DFT results

[PBEsol] ScNbGe2Te2 [P4mm]: calculated band gap Eg = 0.00 eV
[PBE+D3(BJ)] rutile GeO2 [P42/mnm], started as Pnnm: calculated band gap Eg = 1.31 eV [observed: band gap = 4.68 eV (rutile)]
[r²SCAN] ZnSnO3 [R3c]: calculated band gap Eg = 2.00 eV [observed: band gap = 3.4 eV]
[HSE06@PBE] ordered Ga₀.₇₅Al₀.₂₅As [I4̄2m], +3% uniaxial strain along [100], other dimensions held: calculated band gap Eg = 1.17 eV [observed: Ga0.75Al0.25As (alloy, F-43m): band gap = 1.81 eV (film, 300 K, direct, reflectivity)]
[PBEsol] YInN2 [R-3m]: a-axis length = 3.407 angstrom, c = 15.96 angstrom, ρ_calc = 7.193 g/cm³, average nearest-neighbor distance = 2.373 angstrom, shortest center-to-vertex distance in the Y coordination polyhedron = 2.377 angstrom, maximum first-shell Y–neighbour separation r_max = 2.377 angstrom
[PET-MAD-S 1.6 (machine-learned potential)] antifluorite Li₂Te [Fm3̄m]: lowest Γ-point phonon frequency excluding acoustic modes (imaginary reported as negative) = 247.7 cm^-1
[PET-OMat-S (machine-learned potential)] Ru5Mo3 [R32]: incompressibility = 264 GPa
[vdW-DF-cx] ScBiFe2O6 [R3], spins ferromagnetic: net magnetic moment μ = 0.60 Bohr magnetons per atom
[PBEsol] ordered RuGe₀.₂₅Si₀.₇₅ [R3], +2% biaxial strain in the (0001) plane (remark: without LO-TO splitting): highest Γ-point phonon frequency = 415 cm^-1
[r²SCAN] NaBiTi2O6 [P4/mmm]: cell volume per atom = 11.6 Å3/atom
[PBE+D3(BJ)] In4TeSe2S [P3m1]: lowest Γ-point phonon frequency excluding acoustic modes (imaginary reported as negative) = 16.04 cm^-1
[rev-vdW-DF2] Sn₄PtSe₁₀ [P3̄m1], +3% uniaxial strain along [11-20]: cell volume per atom = 25.0 Å3/atom
[r²SCAN] ordered InTe₀.₅S₀.₅ [Fmmm], +0.8% biaxial strain in the (001) plane: a-axis length = 7.040 angstrom, b-axis lattice constant = 11.85 angstrom, c = 11.70 angstrom, ρ_calc = 5.299 g/cm³, average nearest-neighbor distance = 2.838 angstrom, shortest center-to-vertex distance in the Te coordination polyhedron = 2.825 angstrom
[AM05] CsCl-type TiRu: formation energy per atom = -0.73 eV/atom [observed: formation enthalpy = -154 kJ/mol (by calorimetry)]
[revPBE] TiNi [P6̄m2]: near-Fermi-level density of states (DOS, window half-width ≈ 0.2 eV) = 1.361 states/eV per atom, average vF = 2.173 10⁵ m/s
[r2SCAN+D3(BJ)] Zr₃TaSe₈ [P2/m] (remark: doubtful: the average over energy may be far from the value at the Fermi level itself, and can even change the other way): near-Fermi-level density of states (DOS, window half-width ≈ 0.4 eV) = 0.268 states/eV per atom